vdW-DF-cx gives AuTeI [P21/c] a V/N of 32.3 Å3/atom. In experiments on AuTeI (P21/c), the volume is 32.36 Å³/atom (diffraction).
PBE force theorem, Monte Carlo gives K$_2$MnS$_6$ [R-3, No. 148] (transition: Néel) a Néel temperature from the magnetic force theorem of 282 K.
r²SCAN+rVV10 gives BaCl$_6$Th [P-6, No. 174] a net magnetization of 0.00 μ_B/atom.
r²SCAN predicts that VMo3Ni2B4 [Amm2] has a G-modulus of 169 GPa and an E of 427 GPa.
r²SCAN+rVV10 predicts that F$_4$H$_2$Mg [P2$_1$/c, No. 14] (orbitals: F H Mg) has a F p-projected share of the lowest unoccupied states of the isolated monolayer of 4 %, a relative H-s weight at the conduction band edge of the isolated layer of 21 % and a relative Mg-s weight at the conduction band edge of the isolated layer of 45 %.
r²SCAN predicts that Ca3AgRuO6 [R-3c] has a crystallographic density D$_x$ of 5.05 g/cm³, an energy relative to competing phases of 32 meV/atom and an energy of cohesion of 5.14 eV per atom.
DD-r²SCANH gives C$_4$MgNa$_2$ [P-4m2, No. 115] a theoretical energy gap of 7.48 eV.
HSE06 predicts that Hg$_2$SbTe$_4$Tl [R-3m, No. 166] has a theoretical energy gap of 0.45 eV.